{"compound": "In1 P3 Pt1 Si4", "space_group": "P1, no. 1", "method": "PBEsol", "G [GPa]": 62, "elastic modulus (E) [GPa]": 157}
{"compound": "Sr1 Zn11", "space_group": "I41/amd, no. 141", "method": "r²SCAN+rVV10", "magnetization M [μB per atom]": 0.00}
{"compound": "Al1 La1 O5 Sr2", "space_group": "P21/c, no. 14", "method": "an estimate of Ce³⁺'s light (r²SCAN+U ΔSCF and a learned potential's force constants)", "Ce(III) luminescence Stokes shift (est.) [eV]": 0.30, "predicted full width at half maximum of each of the two Ce³⁺ emission sub-bands at 300 K [meV]": 221}
{"compound": "Mo3N5", "space_group": "Cmcm", "system": "(011) surface", "method": "r²SCAN+rVV10", "surface energy γ [J/m²]": 1.13}